First-principles data

formula  space group  system  functional  volume [Å³ per atom]  experimental value
PbAlNa  P4/nmm, tetragonal  -  SevenNet-l3i5 (machine-learned potential)  27.1  -
ordered Ge₀.₂₅Si₀.₇₅  Pmm2, orthorhombic  at 1 GPa  DFT-PBEsol  20.5  -
ZrSeTe  P3m1, trigonal  -  DFT (LDA)  25.6  -
indium mononitride  -  -  DFT-r2SCAN  15.6  volume 15.39 Å³/atom (diffraction)
LiCaMg2  P4/mmm  -  DFT-PBE  25.8  -
MgGe₃O₄  P4mm, tetragonal  -  rev-vdW-DF2  15.1  -
orthorhombic magnesium germanium nitride  Pna2₁, orthorhombic  -  r2SCAN+D3(BJ)  11.7  -
Ir₂Pt₂GeSi₃  Pm, monoclinic  -  MACE-MPA-0 (machine-learned potential)  15.2  -
barium titanium trisulfide  P6₃/mmc, hexagonal  -  PET-OMat-S (machine-learned potential)  23.4  volume 22.92 Å³/atom (diffraction)
VNbO4  Cmmm  -  DFT-PBEsol  10.8  -
Ti₂ZrHfO₈  I4̄, tetragonal  -  DFT-PBE  10.9  -
platinum  -  -  SCAN  14.8  volume 15.08 Å³/atom (diffraction)
Ni₂PtFe  R3̄m, rhombohedral  under uniaxial strain of -1% in the [0001] direction  DFT-PBEsol  12.0  -
AuAl  R3̄m, rhombohedral  -  DFT (LDA)  16.1  -
VTiSi₂  Pmmm, orthorhombic  -  DFT-PBEsol  13.4  -
Hg2STe  P-4m2  -0.5% biaxial strain in the (001) plane  MACE-MPA-0 (machine-learned potential)  31.9  -
LuCsCl₄  P4₂/nmc, tetragonal  -  DFT-PBEsol  39.0  -
MoCrN₂  P3̄m1, trigonal  ε_biax = -1% in the (0001) plane  DFT-PBEsol  8.7  -
NbTaY₂O₈  P2, monoclinic  at 12 GPa  PET-OMAD-S (machine-learned potential)  11.3  -
ordered Si₀.₅Ge₀.₅  P3m1, trigonal  under uniaxial strain of +0.75% in the [0001] direction  PET-OMat-S (machine-learned potential)  22.1  -
NbTaO₅  Pmn2₁, orthorhombic  ε_biax = -1.5% in the (010) plane  PET-MAD-S 1.6+D3(BJ) (machine-learned potential)  13.5  -
Ti₃C₂Ge MAX phase  -  ε_biax = -0.8% in the (0001) plane  DFT-PBEsol  11.9  -
disodium carbonate  C2/m, monoclinic  -  DFT-PBE  12.0  volume 11.39 Å³/atom (110 K, diffraction)
wurtzite CdS  P63mc  +1.6% biaxial strain in the (0001) plane  DFT-PBE  26.6  unstrained CdS (P63mc): volume 25.12 Å³/atom (diffraction)